Crystal	Symmetry	System	Functional	Remark	Result	lab value
B2 TiNi	Pm-3m	-	rev-vdW-DF2	-	lattice constant a 2.988 Å	a = 3.015 Å (B2, 298 K)
zircon-type ytterbium phosphate	-	-	vdW-DF-cx	-	volume 11.7 Å³/atom	volume = 11.52 Å³/atom (diffraction)
Ba2Cu3O4Cl2	I4/mmm	-	r²SCAN	-	volume 19.4 Å³/atom	volume = 19.10 Å³/atom (diffraction)
AuHf2	I4/mmm, no. 139	-	r²SCAN	-	volume 20.3 Å³/atom	volume = 20.19 Å³/atom (diffraction)
coulsonite (FeO4V2)	-	-	r²SCAN+D3	D3 may have made this false	formation energy -2.32 eV/atom	-
B2 cesium auride	-	on the r2SCAN structure	G0W0 and the Wannier-Mott model, for the lowest exciton, which may be dark or indirect	estimated for the indirect exciton, with the direct one at 3.03 eV, and with the binding by the Wannier–Mott model	computed optical gap 2.37 eV	optical gap = 2.5 eV (strong excitonic absorption threshold, weaker absorption at lower energies, optical absorption)
MnPS3	C2/m	-	rev-vdW-DF2	-	spin moment of Mn 4.13 μB	ordered moment = 4.43 μB (for Mn, by neutron diffraction)
NaCl-type barium oxide	-	-	BEEF-vdW	-	bulk modulus 66 GPa	bulk modulus = 69 GPa (NaCl type)